Simulation summary

AlInGa2O6 (space group R3) was studied in PBEsol, where its density equals 6.231 g/cm3, its average nearest-neighbor distance ⟨dNN⟩ equals 1.931 Å, its a equals 5.065 Å, its c-axis lattice parameter equals 13.57 Å, its average distance from In to its 6 nearest neighbors equals 2.175 Å and its average distance from Al to its 6 nearest neighbors equals 1.932 Å.
Within PBEsol, Ag2AlGaO4 (silver aluminum gallium oxide) (space group P2/m) is found to have a density of 6.829 g/cm3, an average nearest-neighbor distance ⟨dNN⟩ of 1.972 Å, an average distance from Ga to its 6 nearest neighbors of 1.990 Å and an average distance from Al to its 6 nearest neighbors of 1.930 Å.
orthorhombic silicon disulfide was studied in PBE+D3(BJ), where its density equals 2.161 g/cm3, its average nearest-neighbor distance ⟨dNN⟩ equals 2.145 Å, its a equals 5.386 Å, its unit cell dimension b equals 9.512 Å, its c-axis lattice parameter equals 5.532 Å and its average distance from S to its 2 nearest neighbors equals 2.145 Å. Experiment gives SiS2 (Ibam) a density of 2020 kg/m³ (298 K) and a = 5.564 Å (structure determination, on the paper's own axes).
Cd3ZnS4 (cadmium zinc sulfide) (space group P-43m) was studied in PBEsol, where its density equals 4.731 g/cm3, its average nearest-neighbor distance ⟨dNN⟩ equals 2.408 Å, its a equals 5.712 Å and its average distance from S to its 4 nearest neighbors equals 2.476 Å.
Sn3CSi12 (space group P3m1) was studied in PBE, where its density equals 3.450 g/cm3, its average nearest-neighbor distance ⟨dNN⟩ equals 2.272 Å, its a equals 7.828 Å, its c-axis lattice parameter equals 6.396 Å, its average distance from Sn to its 4 nearest neighbors equals 2.576 Å and its average distance from C to its 4 nearest neighbors equals 1.995 Å.
Lu2Fe3NiB4C2 (space group C222) was studied in LDA, where its density equals 8.801 g/cm3, its average nearest-neighbor distance ⟨dNN⟩ equals 1.826 Å, its a equals 4.769 Å, its unit cell dimension b equals 10.67 Å, its c-axis lattice parameter equals 4.771 Å and its average distance from Ni to its 4 nearest neighbors equals 2.059 Å.
InAsCrO6 (space group P312) was studied in PBEsol, where its density equals 6.090 g/cm3, its average nearest-neighbor distance ⟨dNN⟩ equals 1.915 Å, its a equals 5.013 Å, its c-axis lattice parameter equals 4.231 Å, its average distance from In to its 6 nearest neighbors equals 2.109 Å and its average distance from As to its 6 nearest neighbors equals 1.881 Å.
Within PBEsol, FeRhSi (space group P-62m) is found to have a density of 8.000 g/cm3, an average nearest-neighbor distance ⟨dNN⟩ of 2.396 Å, an a of 6.244 Å, a c-axis lattice parameter of 3.446 Å and an average distance from Si to its 9 nearest neighbors of 2.467 Å.
Ga4Sb2AsP (space group P-42m) was studied in r2SCAN, where its density equals 5.216 g/cm3, its average nearest-neighbor distance ⟨dNN⟩ equals 2.481 Å, its a equals 5.841 Å, its c-axis lattice parameter equals 5.863 Å, its average distance from As to its 4 nearest neighbors equals 2.495 Å and its average distance from Sb to its 4 nearest neighbors equals 2.608 Å.
In5AlN2Sb4 (space group Pm) was studied in r2SCAN, where its density equals 5.870 g/cm3, its average nearest-neighbor distance ⟨dNN⟩ equals 2.390 Å, its a equals 7.382 Å, its unit cell dimension b equals 4.163 Å, its c-axis lattice parameter equals 10.27 Å and its angle between the a and c axes of the conventional cell equals 90.71 degrees.
AlInN2 (aluminum indium nitride) (space group P4/mmm) was studied in PBEsol, where its density equals 6.586 g/cm3, its average nearest-neighbor distance ⟨dNN⟩ equals 2.204 Å, its average distance from Al to its 6 nearest neighbors equals 2.204 Å and its average distance from In to its 6 nearest neighbors equals 2.204 Å.
Within PBEsol, Al2InGaP4 (aluminum indium gallium phosphide) (space group P-42m) is found to have a density of 3.499 g/cm3, an average nearest-neighbor distance ⟨dNN⟩ of 2.392 Å, an a of 5.571 Å, a c-axis lattice parameter of 5.542 Å, an average distance from In to its 4 nearest neighbors of 2.510 Å and an average distance from Al to its 4 nearest neighbors of 2.377 Å.
PdPtSi (space group P-62m) was studied in PBEsol, where its density equals 12.80 g/cm3, its average nearest-neighbor distance ⟨dNN⟩ equals 2.440 Å, its a equals 6.414 Å, its c-axis lattice parameter equals 3.601 Å and its average distance from Pt to its 4 nearest neighbors equals 2.432 Å.
Within PBE, ZnCdNi4O8 (zinc cadmium nickel oxide) (space group I-4m2) is found to have a density of 5.975 g/cm3, an average nearest-neighbor distance ⟨dNN⟩ of 1.964 Å, an a of 5.880 Å, a c-axis lattice parameter of 8.690 Å, an average distance from Cd to its 4 nearest neighbors of 2.132 Å and an average distance from Zn to its 4 nearest neighbors of 2.032 Å.
Within PBEsol, PbGeSi4C4Sn2 (space group Cm) is found to have a density of 5.538 g/cm3, an average nearest-neighbor distance ⟨dNN⟩ of 2.058 Å, an a of 20.37 Å, a unit cell dimension b of 3.213 Å, a c-axis lattice parameter of 6.210 Å and an angle between the a and c axes of the conventional cell of 90.78 degrees.
Within PBEsol, HfZr3O8 (hafnium zirconium oxide) (space group P1) is found to have a density of 6.949 g/cm3, an average nearest-neighbor distance ⟨dNN⟩ of 2.080 Å, an a of 5.117 Å, a unit cell dimension b of 5.201 Å, a c-axis lattice parameter of 5.283 Å and an average distance from Hf to its 7 nearest neighbors of 2.134 Å.